First-principles data

[DFT (LDA)] tellurium-I, ε_[11-20] = -1%, uniaxial: atomic volume = 31 Å³ per atom [lab value: unstrained Te (P3221): volume = 33.77 Å³/atom (diffraction)]